First-principles data

Calculations on an iodine substitutional on selenium in Y8SiSe3S4 (R-3m) (1 of 6 replaced) with LDA yield a D(E) averaged from about 0.4 eV below to about 0.4 eV above E_F of 0.377 states/eV per atom.
Calculations on cubic quadruple perovskite CdMn7O12 with HSE yield a D(E) averaged from about 0.4 eV below to about 0.4 eV above E_F of 0.099 states/eV per atom, a spin polarization near the Fermi level of 100 % and a highest spin moment of any atom of 3.598 μB.
Calculations on CuLaSrTe3 (010) (P21/m) (6.6 Å slab) with PET-OMat-S (machine-learned potential) yield a surface energy per unit area of 0.53 J/m^2.
With r2SCAN+SOC, we obtain for the (100) surface of TiIrAu (C2/m) (4.4 Å film) an E_vac − E_F of 4.71 eV.
Calculations on a sheet of B2NAs (C2) (1 layer) with HSE06@PBE yield an ionisation energy of 5.69 eV.
Calculations on Pd2TeSe6 (11-20) (P-31m) (6.7 Å slab) with r²SCAN yield a conduction band minimum below the vacuum level of 4.90 eV.
Calculations on a neutral tin-on-hafnium antisite (site 2 of 3) in Hf5C3Sn2 (P-1) (30-atom supercell, elemental reference states) with WC (remark: doubtful: it includes the strain energy of another functional's geometry) yield a formation energy E_f of 4.41 eV.
Calculations on GaInCu2Pt4 (I4/mmm) with r²SCAN yield an aggregate shear-wave velocity V_S of 2.186 km s⁻¹ and an elastic Debye temperature θ_D of 297.7 K.
Calculations on a hafnium substitutional on vanadium in kagome-staircase nickel orthovanadate (1 of 4 replaced) with mBJ yield a M_tot per cell of 11 μB and a highest spin moment of any atom of 1.761 μB.
Calculations on a magnesium substitutional on indium in Bi4InBa (F-43m) (1 of 4 replaced) with r²SCAN yield an a-axis lattice constant of 9.448 Å, a ⟨d⟩ from the doped site to its 16 NNs of 3.953 Å and a relative change in mean atomic volume of -0.181 %.
Calculations on α-vanadia (100) (8.8 Å slab) with HSEsol yield a computed E_gap of 3.02 eV. Experimentally, bulk V2O5 (Pmmn) has a band gap of 2.06 eV (powder, diffuse reflectance).
Calculations on a zirconium substitutional on vanadium (next to 3 F and 3 O) in V4O3F5 (Imm2) (1 of 12 replaced) with r2SCAN+D3(BJ) yield a M_tot per cell of 26 μB and a highest spin moment of any atom of 2.165 μB.
With r2SCAN+rVV10, we obtain for a neutral Pb-on-Pd antisite in PbPdO2 (Imma) (32-atom cell) (remark: doubtful: the average over energy may be far from the value at the Fermi level itself, and can even change the other way) a D(E) averaged from about 0.4 eV below to about 0.4 eV above E_F of 0.066 states/eV per atom.
With HSE, we obtain for CoRuVSi3 (R3m) a D(E) averaged from about 0.4 eV below to about 0.4 eV above E_F of 0.355 states/eV per atom.
Calculations on the (100) surface of BaZnOS (Pca21) (15.6 Å film) with HSE yield a conduction band minimum below the vacuum level of 1.78 eV.
With GGA-PBEsol, we obtain for a scandium substitutional on calcium in CaAl2O4 (calcium monoaluminate) (P21/m) (1 of 4 replaced) a M_tot per cell of 1 μB and a highest spin moment of any atom of 0.493 μB.